First-principles data

r2SCAN meta-GGA run on Li3TaS4 (P2_1/m), no spin finished: ρ = 3.57 g cm⁻³, cohesion energy = 4.35 eV atom⁻¹
DFT (PBE) run on inverse Heusler Fe2NiGa finished: total magnetic moment per atom = 1.2 μB per atom; vs experimental value: saturation moment per atom 1.222 μB (inverse Heusler, Hg2CuTi type, SQUID magnetometry)
HSE06 hybrid DFT run on CsLiTeO4 (I-4) finished: formation enthalpy = -1.4 eV atom⁻¹
r2SCAN meta-GGA run on Cs2KSi2O3(OH)5 (Cm) finished: atomic volume = 15 Å³ per atom
DFT (PBE) run on V4Zn5 (I4/mmm) finished: ρ = 6.99 g cm⁻³, formation energy ΔEcp relative to the most competing phases = -14 meV per atom, cohesion energy = 3.06 eV atom⁻¹, DOS at the Fermi level = 0.79 per eV per atom
r2SCAN+rVV10 run on PtRhTe2 (R3m) finished: formation enthalpy = -0.3 eV atom⁻¹
HSE06 hybrid DFT run on MgCdS2 (Pna21) finished: calculated VBM–CBM gap = 3.4 eV
HSE06 hybrid DFT run on KCuSe (P6_3/mmc) finished: calculated VBM–CBM gap = 1.4 eV
r2SCAN meta-GGA run on Li3TaO4 (P2/c), no spin finished: ρ = 5.93 g cm⁻³, cohesion energy = 5.71 eV atom⁻¹
vdW-DF-cx run on NbHSe2 (R3m) finished: atomic volume = 17 Å³ per atom
r2SCAN+rVV10 run on AgVP2Se6 (C2) finished: calculated lowest direct bandgap = 0.36 eV
r2SCAN meta-GGA run on Mg2NbN3 (P-1) finished: total magnetic moment per atom = 0.0 μB per atom
r2SCAN meta-GGA run on LuPdSn (P-62m) finished: atomic volume = 21 Å³ per atom
r2SCAN meta-GGA run on D019 WIr3 finished: atomic volume = 14 Å³ per atom; vs experimental value: volume 14.35 Å³/atom (diffraction)
r2SCAN meta-GGA run on NaTlO2 (R-3m) finished: total magnetic moment per atom = 0.0 μB per atom
r2SCAN meta-GGA run on LiNi2CuB2 (P6_222) finished: calculated VBM–CBM gap = 0.0 eV